First-principles data

orthorhombic indium gallium aluminum arsenide InGa2AlAs4 in Pmm2, No. 25, (001)-plane biaxial strain: +0.8% by PBEsol → volume 24.2 Å³/atom
triclinic NaSr2InI4Br2 in P1, No. 1 by r2SCAN+D3(BJ)-ATM → volume 41.5 Å³/atom
PO2 in Im-3 by r2SCAN+D3(BJ)-ATM → volume 14.7 Å³/atom
tetragonal intermetallic Ca2LaY in P4mm, No. 99 by LDA → volume 34.3 Å³/atom
AlVO4 in F-43m, at 1.5 GPa by PBEsol → volume 20.8 Å³/atom
Mg2CdZn2O5 in R-3m, +1.5% uniaxial strain along [1-100] by PET-MAD-S 1.6 (machine-learned potential) → volume 10.3 Å³/atom
trigonal Pb4Si3C in P3m1, No. 156 by PET-OMAD-S (machine-learned potential) → volume 26.7 Å³/atom
monoclinic Te4Sb3AsCl4 in Cm, No. 8, (001)-plane biaxial strain: -1% by rVV10 → volume 31.2 Å³/atom
orthorhombic lanthanum sulfide LaS2 in Immm, No. 71 by r²SCAN → volume 26.7 Å³/atom; vs observed: LaS2 (Pnma): volume = 22.93 Å³/atom (diffraction)
monoclinic bismuth niobium oxide BiNbO4 in C2/c, No. 15, (001)-plane biaxial strain: +2% by MACE-MPA-0 (machine-learned potential) → volume 13.8 Å³/atom; vs observed: unstrained BiNbO4 (P-1): volume = 13.55 Å³/atom (diffraction)
cubic intermetallic ScAgZnAl in F-43m, No. 216, (001)-plane biaxial strain: +1% by HSE06 → volume 17.3 Å³/atom
cubic CuPF6 in Fm-3m, No. 225 by PBEsol → volume 14.0 Å³/atom
tetragonal magnesium zinc selenide MgZnSe2 in P-4m2, No. 115, periodic 3/3 multilayer by PBEsol → volume 24.2 Å³/atom
tetragonal LaRh2AsP in I4mm, No. 107 by MS1 → volume 18.1 Å³/atom
rhombohedral BiSeBr in R3m, No. 160 by PET-OMat-S+D3(BJ) (machine-learned potential) → volume 31.6 Å³/atom
rhombohedral Sn3TeSe5 in R3, No. 146 by rVV10 → volume 28.1 Å³/atom
orthorhombic Na4Ag2Br3Cl3 in Amm2, No. 38 by PET-OMat-S+D3(BJ) (machine-learned potential) → volume 23.1 Å³/atom
tetragonal CdCN2 in I-42d, No. 122 by HISS → volume 16.7 Å³/atom; vs observed: CdCN2 (R-3m): volume = 13.10 Å³/atom (diffraction)
6H-ZnS in P63mc by PET-OMAD-S (machine-learned potential) → volume 19.2 Å³/atom; vs observed: ZnS (16-layer polytype, P63mc): volume = 19.78 Å³/atom (diffraction)
tetragonal intermetallic Ta4Rh3Au in I4/mmm, No. 139 by r²SCAN → volume 15.9 Å³/atom
diamond cubic Si in Fd-3m, No. 227 by PBEsol → volume 20.1 Å³/atom; vs observed: volume = 20.02 Å³/atom (298 K, diffraction)
rhombohedral In5N3Sb2 in R-3m, No. 166 by PBEsol → volume 18.2 Å³/atom
rhombohedral Na2SiSO6 in R3, No. 146 by r²SCAN → volume 9.7 Å³/atom
BaSrAsBr in R3m by vdW-DF2 → volume 38.6 Å³/atom